Calculated properties

Task: estimate the vdW-DF2 result for triclinic SnInAg8Au2 (space group P-1).
Answer: D(E) averaged from about 0.4 eV below to about 0.4 eV above EF 0.285 states/eV per atom

Task: estimate the HISS result for a Pt atom occupying a Ru lattice site (Pt_Ru) (site 1 of 4) in trigonal RhRu4 (space group P-3m1) (12.5% Pt substitution).
Answer: D(E) averaged from about 0.4 eV below to about 0.4 eV above EF 0.722 states/eV per atom

Task: estimate the r²SCAN result for the neutral Hf vacancy (V_Hf) in hexagonal Pd6HfSc (space group P63/mmc) (32-atom host supercell).
Answer: D(E) averaged from about 0.4 eV below to about 0.4 eV above EF 0.592 states/eV per atom

Q: What does GGA-PBEsol give for a Zn atom occupying an As lattice site (Zn_As) in hexagonal PtLaAs (space group P63/mmc) (on 1 of 12 sublattice sites)?
A: The D(E) averaged from about 0.4 eV below to about 0.4 eV above EF is 0.355 states/eV per atom.

Q: What does r2SCAN+SOC give for orthorhombic RuTiGe (space group Pnma)?
A: The D(E) averaged from about 0.4 eV below to about 0.4 eV above EF is 0.458 states/eV per atom.

Q: What does LDA give for the neutral Au vacancy (V_Au) (site 1 of 2) in tetragonal Au5PdCa8 (space group I-4) (28-atom host supercell)?
A: The D(E) averaged from about 0.4 eV below to about 0.4 eV above EF is 0.555 states/eV per atom.

Task: estimate the HSEsol result for a Bi atom occupying a Sn lattice site (Bi_Sn) in tetragonal Sn2InMg7 (space group I4/mmm) (25% Bi substitution).
Answer: D(E) averaged from about 0.4 eV below to about 0.4 eV above EF 0.249 states/eV per atom

Task: estimate the GGA-PBEsol result for Al substituting for Pt in L12 Pt3Sn (space group Pm-3m) (1 in 24).
Answer: D(E) averaged from about 0.4 eV below to about 0.4 eV above EF 0.377 states/eV per atom

Q: What does r²SCAN give for a P atom occupying a S lattice site (P_S) in WC-type hafnium monosulfide (on 1 of 18 sublattice sites)?
A: The D(E) averaged from about 0.4 eV below to about 0.4 eV above EF is 0.177 states/eV per atom.

Q: What does LDA give for a Zn atom occupying a Pt lattice site (Zn_Pt) in tetragonal GaAgPdPt (space group P4mm) (25% Zn substitution)?
A: The D(E) averaged from about 0.4 eV below to about 0.4 eV above EF is 0.315 states/eV per atom.

Q: What does HSE give for monoclinic NbHf4C2N3 (space group Cm)?
A: The D(E) averaged from about 0.4 eV below to about 0.4 eV above EF is 0.224 states/eV per atom.

Task: estimate the rVV10 result for a La atom occupying a Hf lattice site (La_Hf) in monoclinic TiHf2Se4Te2 (space group C2/m) (on 1 of 6 sublattice sites).
Answer: D(E) averaged from about 0.4 eV below to about 0.4 eV above EF 0.339 states/eV per atom

Q: What does r²SCAN give for a neutral Si vacancy (site 2 of 9) in WCo4NiSi9 (space group R3m) (45-atom cell)?
A: The D(E) averaged from about 0.4 eV below to about 0.4 eV above EF is 0.331 states/eV per atom.

Q: What does r2SCAN+SOC give for a Mg atom occupying a Co lattice site (Mg_Co) in L21 AlCo2Nb (25% Mg substitution)?
A: The D(E) averaged from about 0.4 eV below to about 0.4 eV above EF is 0.323 states/eV per atom, the net spin magnetization integrated over the cell is 2.992 μB, the max. atomic spin moment ms is 1.450 μB and the largest orbital moment magnitude on any atom is 0.045 μB.

Q: What does HSE give for a Ba atom occupying a Ca lattice site (Ba_Ca) in tetragonal Pd5LaCaP2 (space group P4/mmm) (on 1 of 4 sublattice sites)?
A: The D(E) averaged from about 0.4 eV below to about 0.4 eV above EF is 0.190 states/eV per atom.

Task: estimate the WC result for Ru4Rh3Co5 (space group P3m1).
Answer: D(E) averaged from about 0.4 eV below to about 0.4 eV above EF 1.232 states/eV per atom, degree of spin polarisation around EF -2.33 % and max. atomic spin moment ms 1.758 μB

Task: estimate the optB88-vdW result for neutral Ag on the Au site (Ag_Au) (site 1 of 4) in triclinic Ag3Au7 (space group P-1) (30-atom host supercell).
Answer: D(E) averaged from about 0.4 eV below to about 0.4 eV above EF 0.253 states/eV per atom

Task: estimate the r²SCAN result for neutral Ag on the Zn site (Ag_Zn) in rhombohedral ZnAg2La (space group R-3m) (32-atom host supercell).
Answer: D(E) averaged from about 0.4 eV below to about 0.4 eV above EF 0.644 states/eV per atom

In the lab, Ni3Al (Pm-3m) shows an ordered moment of 0.075 μB (cubic Cu3Au type (L1_2), for Ni, magnetisation).
Task: estimate the r²SCAN result for gamma′-trinickel aluminide.
Answer: D(E) averaged from about 0.4 eV below to about 0.4 eV above EF 0.620 states/eV per atom, degree of spin polarisation around EF -50.51 % and max. atomic spin moment ms 0.325 μB

Q: What does HSE give for a F atom occupying a B lattice site (F_B) in hexagonal aluminium diboride (space group P6/mmm) (on 1 of 36 sublattice sites)?
A: The D(E) averaged from about 0.4 eV below to about 0.4 eV above EF is 0.099 states/eV per atom.

Task: estimate the r2SCAN+rVV10 result for a Sn atom occupying an In lattice site (Sn_In) (10-fold site) in tetragonal In5Rh (space group I4/mcm) (on 1 of 20 sublattice sites) (remark: doubtful).
Answer: D(E) averaged from about 0.4 eV below to about 0.4 eV above EF 0.372 states/eV per atom

Q: What does r2SCAN+SOC give for the neutral Zr vacancy (V_Zr) in tetragonal Nb3Ta2Zr (space group P4/mmm) (24-atom host supercell)?
A: The D(E) averaged from about 0.4 eV below to about 0.4 eV above EF is 1.358 states/eV per atom.

Task: estimate the r²SCAN result for monoclinic Sn4Y3La (space group Cm).
Answer: D(E) averaged from about 0.4 eV below to about 0.4 eV above EF 0.572 states/eV per atom, Voigt–Reuss–Hill shear modulus 34.63 GPa, polycrystalline Young's modulus (Hill) 88.45 GPa, ΔE_mix vs. Cmcm LaSn and Cmcm YSn 20.21 meV atom⁻¹, polycrystalline Poisson's ratio ν (Hill average) 0.277 and longitudinal wave velocity of the polycrystalline aggregate 4.207 km s⁻¹

Task: estimate the GGA-PBEsol result for a Ni atom occupying a Pt lattice site (Ni_Pt) (site 2 of 4) in trigonal Pt8Y3Ca (space group P3m1) (on 1 of 24 sublattice sites).
Answer: D(E) averaged from about 0.4 eV below to about 0.4 eV above EF 0.641 states/eV per atom

Q: What does v2-sregTM give for a Sn atom occupying an Al lattice site (Sn_Al) (10-fold site) in orthorhombic Al3Zr2 (space group Fdd2) (on 1 of 18 sublattice sites)?
A: The D(E) averaged from about 0.4 eV below to about 0.4 eV above EF is 0.526 states/eV per atom.

Task: estimate the r2SCAN-L result for a Ga atom occupying a Co lattice site (Ga_Co) (next to 1 Cu, 1 In and 6 Sb) in trigonal Co2Cu2In3Sb3 (space group P3m1) (on 1 of 6 sublattice sites).
Answer: D(E) averaged from about 0.4 eV below to about 0.4 eV above EF 0.490 states/eV per atom

Task: estimate the OFR2 result for a neutral N self-interstitial (N_i) in monoclinic Zr7C3N4 (space group C2/m) (42-atom host supercell).
Answer: D(E) averaged from about 0.4 eV below to about 0.4 eV above EF 0.262 states/eV per atom

Task: estimate the GGA-PBEsol result for the neutral Pt vacancy (V_Pt) (site 1 of 3) in tetragonal SnAl3Pt4La2 (space group P-4m2) (30-atom host supercell).
Answer: D(E) averaged from about 0.4 eV below to about 0.4 eV above EF 0.557 states/eV per atom

Task: estimate the GGA-PBEsol result for Br substituting for C in Ni3C (space group R-3c) (1 in 8).
Answer: D(E) averaged from about 0.4 eV below to about 0.4 eV above EF 0.645 states/eV per atom

Q: What does GGA-PBEsol give for the neutral Ca vacancy (V_Ca) (5-fold site) in rhombohedral Ag2AuCa4 (space group R-3m) (28-atom host supercell)?
A: The D(E) averaged from about 0.4 eV below to about 0.4 eV above EF is 0.672 states/eV per atom.

Q: What does GGA-PBEsol give for rhombohedral Al3Pt4Sc (space group R-3m)?
A: The D(E) averaged from about 0.4 eV below to about 0.4 eV above EF is 0.339 states/eV per atom.

Q: What does MS-B86bl give for a neutral Au vacancy (next to 10 Au and 2 Ca) in CaAu7 (space group Fm-3m) (32-atom cell)?
A: The D(E) averaged from about 0.4 eV below to about 0.4 eV above EF is 0.338 states/eV per atom.